Calculated properties

Formula	Symmetry	Case	experimental value	Theory	Remark	Result
cubic platinum monogermanide	P2$_1$3	-	PtGe (Pnma): volume 16.14 Å³/atom (diffraction)	DFT (LDA)	-	V/N 15.7 Å3/atom
tetragonal Hf$_2$NbCN$_2$	I4/mmm	-	-	optB88-vdW	-	density of electronic states g(E) within roughly 0.2 eV on either side of the Fermi level 0.286 states/eV per atom
hexagonal BaPt$_3$Ni$_2$	P6/mmm	-	-	rSCAN	doubtful: it includes the strain energy of another functional's geometry	formation energy -0.40 eV atom⁻¹
cubic CsRbZnSe	F$\bar{4}$3m	-	-	DFT (r2SCAN)	-	one-third of the trace of the high-frequency dielectric tensor 5.757; static refractive index n(0) averaged over directions 2.399; birefringence Δn (n$_e$ − n$_o$) 0.000
InGa2SbAs2	Imm2	-	-	DFT (r2SCAN)	-	V/N 26.6 Å3/atom
orthorhombic K$_5$H$_4$Cl	Immm	-	-	SOGGA	-	bulk elastic modulus 15 GPa
Na3ClBr2	P-3m1	-	-	MACE-MPA-0 (machine-learned potential)	-	C$_{44}$ 14.07 GPa; ν$_{VRH}$ 0.243; polycrystalline P-wave velocity 3.637 km s⁻¹; polycrystalline transverse sound velocity 2.118 km s⁻¹; Debye temperature from elastic constants 235.7 K
Zr4AgCu	I422	-	-	DFT (r2SCAN)	-	ρ$_0$ × λ (∥ c) 12.32 10⁻¹⁶ Ω m²
trigonal BeCd$_2$Zn$_3$Te$_6$	P3m1	-	-	DFT (PBEsol)	-	harmonic average of the effective mass of holes over crystal directions 0.262 m₀; shear modulus (VRH average) 20.31 GPa; Young's modulus E in the Hill approximation 53.32 GPa; C$_{11}$ 76.17 GPa; C$_{12}$ 32.11 GPa
tetragonal InAl$_2$BN$_4$	P$\bar{4}$2m	+1.2% uniaxial strain along [001]	-	revTPSS	-	theoretical E$_g$^dir 2.010 eV
monoclinic Na$_2$LaSbTe$_4$	P2/m	-	-	MS-B86bl	doubtful	conduction-band effective mass 0.24 m₀
cubic BaSrGe	F$\bar{4}$3m	-	-	PET-OMAD-S (machine-learned potential)	-	polycrystalline P-wave velocity 3.017 km s⁻¹; polycrystalline transverse sound velocity 1.558 km s⁻¹; Debye temperature from elastic constants 153.4 K